Simulation summary

compound  symmetry  system  theory  remark  result  measured
Ba2LuTaO6 (barium lutetium tantalate)  Fm-3m, No. 225  -  HSE06  -  calculated band gap 5.07 eV  -
LaPd5Al2  I4/mmm  -  GGA-PBEsol  -  N(E) within ~0.2 eV of EF 0.298 states/eV per atom; VRH shear modulus G 51.37 GPa; VRH Young's modulus 137.3 GPa; C11 208.7 GPa; C12 101.3 GPa; C13 112.5 GPa  -
BiScSe  I4/mmm, No. 139  -  SOGGA11  without LO-TO splitting  highest Γ-point phonon frequency 224 1/cm  -
CoIn2NiSb2  R3m, No. 160  +0.5% biaxial strain in the (10-10) plane  r²SCAN  -  lowest q = 0 optical phonon frequency ν_opt (minus sign if imaginary) 76.34 1/cm  -
Ba2GaO6Sb  Fm-3m, No. 225  -  r²SCAN  -  cell volume per atom 13.1 Å^3/atom  -
Hf2NSc  P63/mmc, No. 194  +1.2% uniaxial strain along [11-20]  LDA  -  N(E) within ~0.2 eV of EF 1.031 states/eV per atom  -
AgAl5Ti  P4/mmm, No. 123  -  PET-OMAD-S (machine-learned potential)  doubtful: it relaxed to a cell whose proportions differ from the given one's by over 8%; without LO-TO splitting  highest Γ-point phonon frequency 328 1/cm  -
Fe5W3  P4/mmm, No. 123  at 1.5 GPa  LDA  -  net magnetic moment μ 1.00 μB/atom  -
Pb5S4Te  C2/m  -  HSE06  -  E_form -0.53 eV per atom  -
Ga5N6Sc  P-4m2, No. 115  -  HSE06  -  calculated lowest direct bandgap 3.155 eV  -
AlCaSr2  P4mm, No. 99  -  HSE06  -  lowest q = 0 optical phonon frequency ν_opt (minus sign if imaginary) 59.00 1/cm  -
GaIrNb  P-62m, No. 189  -  HSE12s  -  calculated band gap 0.00 eV  -
AgBaH6Ir  F-43m, No. 216  -  HSE06+BSE  -  ground-state direct-exciton binding energy 0.571 eV; BSE refractive index at 589 nm 2.430  -
ClF2Rb  C2/m, No. 12  -  HSE06  -  calculated band gap 5.51 eV  -
Cu2I4Zn  I-42m, No. 121  +2% uniaxial strain along [100], other dimensions held  r2SCAN+D3(BJ)-ATM  -  calculated band gap 2.14 eV  Cu2I4Zn (I-42m): band gap 3.1 eV (film, optical absorption)
NbVC  Cmmm  -  PET-MAD-S 1.6 (machine-learned potential)  -  E_form -0.54 eV per atom  -